Computed values

In4P2BiSb [Pmm2], -1.5% uniaxial strain along [100]
functional: AM05
remark: doubtful: the k-mesh, or the interpolation on it, may be too coarse
volume: 30.5 Å³ per atom

RhCaF6 [R-3]
functional: PET-OMat-S (machine-learned potential)
volume: 16.4 Å³ per atom

TiSrH4 [R-3m]
functional: GGA-PBEsol
volume: 10.4 Å³ per atom

Al3Ti2W [Amm2]
functional: TASK
density of states within about 0.2 eV of the Fermi level: 0.574 states/eV per atom

C4HN5 [P21/c], +0.8% biaxial strain in the (010) plane
functional: r2SCAN+rVV10
volume: 12.1 Å³ per atom
experiment: unstrained C4HN5 (P21/c): volume = 12.52 Å³/atom (110 K, diffraction)

Zn4CoMn5 [P4/mmm]
functional: r²SCAN
energy of formation: -0.15 eV per atom

Li6UO6 (hexalithium uranate) [R-3m]
functional: GGA-PBEsol
volume: 11.4 Å³ per atom
experiment: volume = 11.35 Å³/atom (diffraction)

Al3Ti3CN5 [P3m1]
functional: r2SCAN+rVV10
remark: doubtful: it includes the strain energy of another functional's geometry
energy of formation: -1.55 eV per atom